First-principles data

When Sn2OFBr in Cmme, No. 67 (+3.6% shear, axes [010] and [001]) is calculated with GGA-PBEsol (remark: without LO-TO splitting), the highest Γ-point phonon frequency is 417 cm^-1.

We ran PET-OMAD-S (machine-learned potential) on Heusler HfPd2In (remark: without LO-TO splitting) and found that its highest Γ-point phonon frequency is 155 cm^-1.

When AuCd5 in P-62m, No. 189 is calculated with vdW-DF-C09 (remark: without LO-TO splitting), the highest Γ-point phonon frequency is 174 cm^-1.

When V4GaGeC2 in P-6m2 is calculated with GGA-PBEsol (remark: without LO-TO splitting), the highest Γ-point phonon frequency is 711 cm^-1.

Measurements on CS2 (Cmce) find a highest zone-centre phonon of 1530 cm⁻¹ (ATR infrared). We ran HSE06+D3 on CS2 in Cmce, No. 64 (remark: without LO-TO splitting) and found that its highest Γ-point phonon frequency is 1594 cm^-1.

We ran r2SCAN meta-GGA on K2NiF4-type Ca2SiO4 in I4/mmm, No. 139 (+0.8% uniaxial deformation along [110]) (remark: without LO-TO splitting) and found that its highest Γ-point phonon frequency is 732 cm^-1.

When cubic perovskite CsCaBr3 is calculated with GGA-PBEsol (remark: without LO-TO splitting), the highest Γ-point phonon frequency is 207 cm^-1.

We ran MACE-MPA-0 (machine-learned potential) on Sc2PbTiO6 in R3, No. 146 (remark: without LO-TO splitting) and found that its highest Γ-point phonon frequency is 619 cm^-1.

When YGaSe2 in R-3m, No. 166 is calculated with WC (remark: without LO-TO splitting), the highest Γ-point phonon frequency is 208 cm^-1.

When TaW2MoCo2 in Fmm2, No. 42 is calculated with SevenNet-l3i5 (machine-learned potential) (remark: without LO-TO splitting), the highest Γ-point phonon frequency is 313 cm^-1.

When Ga3Al2N4P in Cm, No. 8 (-1% equibiaxial strain in (010)) is calculated with GGA-PBEsol (remark: without LO-TO splitting), the highest Γ-point phonon frequency is 695 cm^-1.

When TiNbGe in Pmm2, No. 25 is calculated with GGA-PBEsol (remark: without LO-TO splitting), the highest Γ-point phonon frequency is 355 cm^-1.